Simulation summary

- ordered PbS0.5Se0.5 [R-3m], input geometry with Cm symmetry: SevenNet-l3i5 (machine-learned potential) total energy with respect to the R-3m structure 0.00 meV per atom
- SmCo4C [P6/mmm]: GGA-PBE formation energy from the elements -0.1 eV atom⁻¹
- ordered Cd0.75Zn0.25Te [Cm], under biaxial strain of +3% in the (001) plane, other dimensions fixed: r²SCAN harmonic mean of the directional hole effective masses 0.253 m_0, half-trace of the in-plane stress tensor (compression negative) 2.478 GPa
- lead iron niobium oxide Pb2FeNbO6 [P4/mmm], (001) biaxial strain, ε = +1.2%: GGA-PBE (remark: not the ground state; doubtful) average DOS within approximately ±0.2 eV of the Fermi level 0.279 states/eV per atom
- cadmium magnesium oxide Cd3Mg4O7 [Imm2], ε_[010] = +1%, uniaxial: r²SCAN first-shell Cd bond distance (max.) 2.222 Å, mean lateral strain ε_lat -0.369 %
- CdZnTe2 [P-4m2], -1.6% uniaxial strain along [001]: GGA-PBE lowest zone-centre optic mode frequency (negative when imaginary) 44.19 cm^-1
- barium zirconium tin oxide Ba2ZrSnO6 [P4/mmm], ε_[001] = +1.5%, uniaxial: LDA computed Eg 2.1 eV [measured: unstrained BaZr0.5Sn0.5O3 (alloy, Pm-3m): band gap = 4.2 eV (UV-vis diffuse reflectance at room temperature)]
- hafnium tin sulfide HfSnS4 [P-3m1]: PBE+D3(BJ) static relative permittivity 22
- CoTi intermetallic [Pm-3m]: r²SCAN+rVV10 net spin moment 0.4 Bohr magnetons per atom
- cobalt molybdenum vanadium arsenide Co2MoVAs4 [P-6m2]: PW91 atomic volume 15 Å^3/atom
- wolframite-type zinc tungsten oxide, [100], [010] shear strain component = +1.5%: GGA-PBEsol (remark: doubtful) harmonic mean of the directional hole effective masses 1.078 m_0
- NbWS4 [P-6m2]: LDA (remark: doubtful: it includes the strain energy of another functional's geometry) formation energy from the elements -1.1 eV atom⁻¹
- zirconium molybdenum carbide ZrMoC2 [R-3m], ε_[0001] = -1.2%, uniaxial: optB88-vdW average DOS within approximately ±0.2 eV of the Fermi level 0.340 states/eV per atom, ⟨vF⟩ 4.817 10⁵ m/s, energy relative to the unstrained structure 2.178 meV per atom, uniaxial normal stress (compression negative) -5.192 GPa
- BSb, sheet: WC computed Eg 0.3 eV
- In3GaSe2S2 [R3m]: PBEsol+D3(BJ) (remark: doubtful: it includes the strain energy of another functional's geometry) formation energy from the elements -0.5 eV atom⁻¹
- PbSiCSn [R3m], [1-100], [0001] shear strain component = +0.75%: rVV10 average DOS within approximately ±0.2 eV of the Fermi level 0.388 states/eV per atom, ⟨vF⟩ 7.664 10⁵ m/s, energy relative to the unstrained structure -0.005 meV per atom, shear stress τ -0.015 GPa